SnMe(NMe2)2(NHiPr), 100 °C / B3LYP-D3(BJ) / saddle energy on oxide: -0.70 eV / reaction energy on oxide: -0.74 eV
Tb$_{2}$HfN$_{2}$S$_{2}$ (space group P2$_{1}$/c, #14) / DFT-r2SCAN / elongation of the equilibrium shape: 1.03 / flatness of the equilibrium shape: 1.09 / share of the equilibrium shape on its main form of face: 48 % / mean surface energy of the equilibrium shape: 0.93 J/m² / formation energy of a 5 nm particle: -1.985 eV per atom / sphericity of the equilibrium shape: 0.87
Sr2Ti2As2H3 (space group I4/mmm) / r²SCAN+rVV10 / volume: 17 Å³/atom
MgInBr$_{3}$ (space group Pnma, #62) / DFT-HSE06 / calculated band gap: 2.5 eV
LaYNi$_{4}$ (space group P4/nmm, #129) / DFT-r2SCAN / formation energy: -0.3 eV/atom
Si: the Si(001) surface with 1 B and 3 Ge added, and 1 Si removed, structure 33b23a / PBEsol / energy from the start: -2.14 eV
Sc$_{2}$TcCo (space group Fm$\bar{3}$m, #225) / DFT-r2SCAN / largest atomic moment: 1.36 μB / magnetisation: 0.00 T / size of the spin polarisation at Fermi level: 0.0 % / lead of parallel spins over the best other order: -175 meV per magnetic atom
WS$_{2}$ doped to 10^20.7 cm⁻³ with niobium, grown at 925 °C in 10^−3.5 bar of hydrogen with the anion chemical potential a fraction 0.8 of the way from the anion-poor to the anion-rich limit, and subsequently annealed at 425 °C / HSE06 defect energies in mass action (remark: hydrogen from H2 or its compound with the anion, whichever gives it the lower chemical potential) / log10 of the holes per cm³: 20.70 / supersaturation: 0.122 eV
Tl2MgF4 (space group I4/mmm) / r²SCAN+rVV10 / formation energy: -2.8 eV/atom
CaThN$_{2}$ (space group I4$_{1}$/amd, #141) / DFT-r2SCAN / net magnetic moment: 0.0 μB/atom
MoO$_{2}$Cl$_{2}$ (space group Cc, #9) / DFT-HSE06 / calculated least direct gap: 3.24 eV
YCuTe$_{2}$ (space group Pnma, #62) / DFT-r2SCAN / density: 5.95 g/cm³ / cohesive energy: 4.19 eV/atom
Li$_{2}$PdCl$_{6}$ (space group Pnnm, #58) / HSE06+D3 / calculated least direct gap: 2.82 eV / density: 3.08 g/cm³ / energy above competing phases: 23 meV/atom
Mg in GaN / HSE06 multiphonon capture (equal parabolas, linear coupling) plus radiative capture / log10 of the hole capture coefficient: -4.11 cm³/s
K2H2TeO5 (space group P-1) / DFT-PBEsol / calculated least direct gap: 2.90 eV
NeWS$_{2}$ (space group P$\bar{6}$m2, #187) / r²SCAN+rVV10 / net magnetic moment: 0.0 μB/atom
Ag/Ag(100) (T = 345 K, F = 100 ML/s) / DFT-PBE / terrace barrier: 0.434 eV / descent barrier: 0.500 eV
tetragonal BiOI / r²SCAN+D4 / volume: 25 Å³/atom; vs experiment: volume 24.16 Å³/atom (diffraction)
Th$_{2}$N$_{2}$Te (space group I4/mmm, #139), (1 0 3) slab / r²SCAN+rVV10 / surface energy: 1.1 J/m2
Gd$_{5}$Pt$_{2}$Sb (space group I4/mcm, #140) / DFT-r2SCAN / density: 10.13 g/cm³ / energy above competing phases: 8 meV/atom / cohesive energy: 5.29 eV/atom / states at Fermi level: 0.87 per eV per atom
NaCl-type SnAs, (1 1 0) slab / DFT-PBE / surface energy: 0.4 J/m2
beta-Ga$_{2}$O$_{3}$ (space group C2/m, #12) / DFT-r2SCAN / bulk modulus: 182 GPa; vs experiment: bulk modulus 182.6 GPa (single crystal, resonant ultrasound spectroscopy)
C-face 3C-SiC(111) terminated with 2/3 N and 1/3 CH$_{3}$ under +0.8% strain / DFT-PBEsol / grafting energy: -0.367 eV per site
MgHgGeS$_{4}$ (space group I$\bar{4}$, #82) / DFT-r2SCAN / density: 4.31 g/cm³ / energy above competing phases: 46 meV/atom / cohesive energy: 3.25 eV/atom
Ca$_{2}$La$_{3}$H$_{13}$ (space group C2/m, #12) / DFT-r2SCAN / calculated band gap: 2.2 eV
HfTeSe (space group Pnma, #62) / DFT-r2SCAN / net magnetic moment: 0.0 μB/atom
BaZnBr4 (space group Pnna) / DFT-r2SCAN / density: 4.31 g/cm³ / energy above competing phases: -4 meV/atom / cohesive energy: 3.27 eV/atom
CsLa$_{8}$Sb$_{4}$ (space group P4/mmm, #123), spin-paired calculation / DFT-PBE / volume: 44 Å³/atom
Rh$_{6}$IrPt$_{4}$ (space group C2/m, #12) / DFT-r2SCAN / volume: 14 Å³/atom
K$_{4}$ZnBeO$_{4}$ (space group I222, #23) / QSGW / calculated band gap: 6.9 eV
Ag5Au3Sn4O12 (space group P-62m) / DFT-r2SCAN / net magnetic moment: 0.0 μB/atom
TiNbPt$_{8}$ (space group P$\bar{3}$m1, #164) / DFT-r2SCAN / volume: 15 Å³/atom